1. RhCuAl2 [P2/m]: MACE-MPA-0 (machine-learned potential) formation energy -0.5 eV per atom
2. CrNbCN [R3m], +4.5% [11-20]/[1-100] shear strain: DFT (PBE) density of states within about 0.2 eV of the Fermi level 0.338 states/eV per atom, largest spin moment on one atom 2.081 μB, energy relative to the unstrained cell 11.06 meV/atom, shear stress 7.784 GPa
3. T1-phase sodium metaniobate, -1.5% equibiaxial strain in (001): DFT (PBE) calculated smallest direct gap 1.729 eV; vs experiment: unstrained NaNbO3 (Pbcm): smallest direct gap = 4.45 eV (295 K, spectroscopic ellipsometry)
4. HfSn3O8 [P-4m2]: revPBE calculated band gap 1.2 eV
5. Ca2CuFeO4 [P4/mmm]: PBE+rVV10L calculated band gap 0.0 eV
6. MnP-type palladium monosilicide, +3% equibiaxial strain in (010): PET-OMat-S (machine-learned potential) volume 15 Å³ per atom; vs experiment: unstrained PdSi (Pnma): volume = 14.51 Å³/atom (diffraction)
7. Ge3Sn [P-4m2], +2% equibiaxial strain in (100): rSCAN density of states within about 0.2 eV of the Fermi level 0.043 states/eV per atom, energy relative to the unstrained cell 8.579 meV/atom, mean in-plane stress, positive in tension 2.579 GPa
8. α-germanium(II) telluride [R3m]: PW91 elastic Debye temperature 217.1 K; vs experiment: Debye temperature = 205 K (trigonal, distorted NaCl, calorimetric, three-dimensional Debye fit, 50 K to room temperature)
9. Tl2ClBr [P4/mmm]: PET-MAD-S 1.6 (machine-learned potential) formation energy -1.1 eV per atom
10. Bi2S3 [R-3m]: MACE-MPA-0+D3(BJ) (machine-learned potential) (remark: without LO-TO splitting) highest zone-center phonon 270 cm⁻¹
11. stannous sulfide (SnS) [Pnma]: mBJ+SOC calculated smallest direct gap 1.113 eV; vs experiment: smallest direct gap = 1.39 eV (alpha-SnS, orthorhombic Pnma, single crystal, 27 K, spectroscopic ellipsometry)
12. CdPbSi2O7 [C2]: SevenNet-0 (machine-learned potential) volume 13 Å³ per atom